First-principles data

[PBEsol] Ni3As2O8 (P-1, no. 2): volume = 11.6 Å³ per atom; vs experiment: Ni3As2O8 (Cmce): volume = 10.51 Å³/atom (diffraction)
[PBEsol] TaNbGeSi3 (P4mm, no. 99): volume = 14.8 Å³ per atom
[PBEsol] Nb2W3Mo4 intermetallic (P-3m1, no. 164), (0001)-plane biaxial strain: +1%: volume = 16.0 Å³ per atom
[LDA] ZnAs2 (P-3m1): volume = 18.0 Å³ per atom; vs experiment: ZnAs2 (P21/c): volume = 23.29 Å³/atom (diffraction)
[PET-MAD-S 1.6 (machine-learned potential)] PbCu2SiSe2Te2 (C2, no. 5): volume = 26.1 Å³ per atom
[PET-OMat-S+D3(BJ) (machine-learned potential)] Ca2SnO4 (calcium orthostannate) (Pbam, no. 55), under 12 GPa pressure: volume = 12.1 Å³ per atom; vs experiment: Ca2SnO4 (Pbam) at ambient pressure: volume = 13.02 Å³/atom (diffraction)
[HSE06+D3(BJ)] As2SSe2 (C2/m, no. 12): volume = 21.8 Å³ per atom
[EAM (force field)] Ta8Pd intermetallic (I4/mmm, no. 139): volume = 17.9 Å³ per atom